Computed values

[hybrid DFT (HSE06)] CuAg5As2S8 (C2, #5), under an applied pressure of 1.5 GPa: mean atomic volume = 21.6 A^3/atom
[DFT (r2SCAN)] CrAlF6 (Fm-3m, #225), at the lattice parameters of MoAlF6: magnetic moment per atom = 0.38 μ_B/atom
[r2SCAN+rVV10] TiNbNi2Cu (Ama2, #40): density of states within about 0.4 eV of the Fermi energy = 0.793 states/eV per atom
[PET-OMat-S (machine-learned potential)] W (tungsten) (Im-3m, #229), [111] axis strained uniaxially by -0.75%: mean atomic volume = 16.1 A^3/atom [experimental value: unstrained W (Im-3m): volume 15.85 Å³/atom (298 K, diffraction)]
[DFT (r2SCAN)] TiTaNbCo (F-43m): mean atomic volume = 15.3 A^3/atom
[DFT (r2SCAN)] TaNbB4 (Cmmm, #65): density of states within about 0.4 eV of the Fermi energy = 0.304 states/eV per atom, relative energy E_rel (reference: P6/mmm ordering) = -0.009 meV/atom
[DFT (PBEsol)] CaCoSb2 (P4/nmm, #129): mean atomic volume = 22.3 A^3/atom
[revM06] Al2GaSe3 (C2/m, #12): calculated VBM–CBM gap = 3.79 eV
[hybrid DFT (HSE06)] Ba2MgSeO6 (Fm-3m): optical reflectivity at a wavelength of 589 nm = 11.15 %, refractive index n (λ = 589 nm) = 2.002, extinction coefficient k at 589 nm = 0.000, refractive index n (λ = 193 nm) = 2.022, extinction coefficient k at 193 nm = 0.066
[DFT (r2SCAN)] wurtzite zinc sulphide (P63mc, #186), +3% (11-20) biaxial strain: mean atomic volume = 20.2 A^3/atom [experimental value: unstrained ZnS (P63mc): volume 19.81 Å³/atom (diffraction)]
[DFT (PBEsol)] Ca3Mg2Cu2P4 (P-3m1): C33 = 101.3 GPa, C44 = 47.99 GPa, median optical transition energy = 3.323 eV, Poisson's ratio (Voigt–Reuss–Hill average) = 0.213, polycrystalline longitudinal elastic wave velocity vl = 6.445 km s⁻¹, polycrystalline transverse sound velocity = 3.890 km s⁻¹
[LAK] IrPb2 (Fm-3m, #225): mean atomic volume = 25.9 A^3/atom
[hybrid DFT (HSE06)] Cu3Pb3Se5Te (P3m1, #156) (remark: doubtful: it includes the strain energy of another functional's geometry): heat of formation = -0.22 eV atom⁻¹
[TASK] AgH4WNSe4 (I-4, #82), at the lattice parameters of AgH4WNS4: calculated VBM–CBM gap = 1.71 eV
[GLLB-SC] K2CdSnI6 (R3, #146), -1% (0001) biaxial strain: harmonic average of the effective mass of holes over crystal directions = 0.780 m0
[HISS] In6GaSb7 (R3, #146): calculated smallest direct gap = 0.759 eV
[hybrid DFT (HSE06)] TlCu3Se2 (C2/m, #12), ε_biax = +3% in the (001) plane, all other strains zero: average nearest-neighbor distance = 2.581 Å, minimum first-shell distance around Se = 2.409 Å, longest Se bond length in the first coordination shell = 2.847 Å
[DFT (r2SCAN)] InGa2B2Bi5 (R3m, #160), +3.6% (0001) biaxial strain: out-of-plane strain normal to (0001) = -2.022 %
[optB88-vdW] CS14 (R-3m, #166): mean atomic volume = 25.0 A^3/atom [experimental value: volume 25.30 Å³/atom (diffraction)]
[DFT (r2SCAN)] Ca2HfBiO6 (R3, #146), [1-100] axis strained uniaxially by +1%: lattice parameter a = 5.782 Å, lattice constant c = 14.64 Å, crystallographic density Dx = 6.670 g/cm³, average nearest-neighbor distance = 2.143 Å, minimum first-shell distance around Ca = 2.320 Å, longest Ca bond length in the first coordination shell = 2.481 Å
[DFT (PBEsol)] PtAu8 (I4/mmm, #139): calculated VBM–CBM gap = 0.00 eV
[mBJ] Mg2ZnO3 (I4/mmm, #139), -0.5% (100) biaxial strain (remark: doubtful): harmonic average of the effective mass of holes over crystal directions = 1.003 m0
[rSCAN] FeAs (iron arsenide) (P63/mmc, #194) (remark: not the ground state): density of states within about 0.2 eV of the Fermi energy = 0.918 states/eV per atom, mean Fermi velocity ⟨vF⟩ = 2.872 10⁵ m/s, near-EF spin polarization = -42.43 %, largest local spin magnetic moment μ_spin = 1.721 μ_B [experimental value: FeAs (MnP type, Pnma): ordered moment 0.5 μB (for Fe, double helix magnetic order)]
[PET-OMat-S (machine-learned potential)] Pd3Ni5 (P4/mmm): C44 = 107.8 GPa, Poisson's ratio (Voigt–Reuss–Hill average) = 0.330, polycrystalline longitudinal elastic wave velocity vl = 5.220 km s⁻¹, polycrystalline transverse sound velocity = 2.628 km s⁻¹, elastic-constant Debye temperature TD = 377.2 K
[DFT-LDA] NbPb2S5Se (P3m1, #156): density of states within about 0.2 eV of the Fermi energy = 0.359 states/eV per atom
[DFT (r2SCAN)] AgIn5 (Cmmm, #65), -1.6% (100) biaxial strain: longest Ag bond length in the first coordination shell = 3.230 Å, out-of-plane strain normal to (100) = 2.147 %
[HSE06@PBE] Ga5PAs4 (Imm2), -1.5% biaxial strain in the (001) plane: calculated smallest direct gap = 1.589 eV [experimental value: unstrained GaP0.2As0.8 (alloy, F-43m): band gap 1.65 eV (300 K, direct, electroreflectance)]
[DFT-LDA] CI3F3Ge (C2/m, #12): calculated VBM–CBM gap = 1.47 eV
[DFT (PBEsol)] HfSiSe (hafnium silicon selenide) (P4/nmm, #129), +2% (100) biaxial strain: average in-plane normal stress (+ tensile, − compressive) = 4.056 GPa
[DFT (PBEsol)] YWP3 (Cmcm, #63): heat of formation = -0.29 eV atom⁻¹
[r2SCAN+D3(BJ)] As2S3 (arsenic(III) sulfide) (P21/m, #11), at the lattice parameters of Sb2S3: harmonic average of the effective mass of holes over crystal directions = 0.373 m0, median optical transition energy = 1.981 eV
[DFT-LDA] PdAgSn4 (P4/mmm, #123) (remark: without LO-TO splitting): top zone-centre optical mode = 164 1/cm